According to N12, trigonal BaSrAg2P2 [P-3m1, #164] (-2.4% biaxial strain in the (0001) plane) has a mean atomic volume of 22.9 Å³ per atom.
At the MS-PBEl level, tetragonal Ag2CdGeTe4 [I-4, #82] shows a mean atomic volume of 32.2 Å³ per atom.
At the HISS level, tetragonal Y6Co4NiPd [I4/mmm, #139] (-1.2% uniaxial strain along [100]) shows a mean atomic volume of 20.8 Å³ per atom.
At the DFT-r2SCAN level, tetragonal Pb2AlNbO6 [P4/mmm, #123] shows a mean atomic volume of 12.2 Å³ per atom.
At the DFT-r2SCAN level, orthorhombic In4GaAsSb4 [Imm2, #44] (at 6 GPa) shows a mean atomic volume of 29.4 Å³ per atom.
At the DFT (LDA) level, CaGeP2 [I-42d] shows a mean atomic volume of 21.8 Å³ per atom.
At the DFT-PBEsol level, trigonal HfNb3C2N2 [P3m1, #156] shows a mean atomic volume of 11.5 Å³ per atom.
In the lab, unstrained GeO2 (P42/mnm) shows a volume of 9.21 Å³/atom (diffraction). According to DFT-PBEsol, alpha-cristobalite GeO2 (+0.75% uniaxial strain along [100]) has a mean atomic volume of 15.0 Å³ per atom.
According to DFT-HSE06, tetragonal Ti5MoCo4 [P4/mmm, #123] has a mean atomic volume of 13.4 Å³ per atom.
At the PET-OMAD-S+D3(BJ) (machine-learned potential) level, trigonal Mg6Se5O [P31m, #157] shows a mean atomic volume of 22.2 Å³ per atom.
At the GFN1-xTB (tight binding) level, rhombohedral Ga7NP6 [R3m, #160] shows a mean atomic volume of 21.2 Å³ per atom.
At the DFT-HSE06 level, tetragonal ScLa2Y [P4/mmm, #123] shows a mean atomic volume of 34.1 Å³ per atom.
According to DFT-HSE06, MgCu3 [I4/mmm] has a mean atomic volume of 13.5 Å³ per atom.
At the DFT-PBEsol level, rhombohedral La2TiInO6 [R-3, #148] shows a mean atomic volume of 13.0 Å³ per atom.
According to DFT-HSE06, rhombohedral Pb2Ge2STe3 [R3m, #160] (+3.6% biaxial strain in the (0001) plane) has a mean atomic volume of 30.2 Å³ per atom.
At the DFT-PBEsol level, tetragonal Mg4LaGa3 [P4/mmm, #123] shows a mean atomic volume of 22.1 Å³ per atom.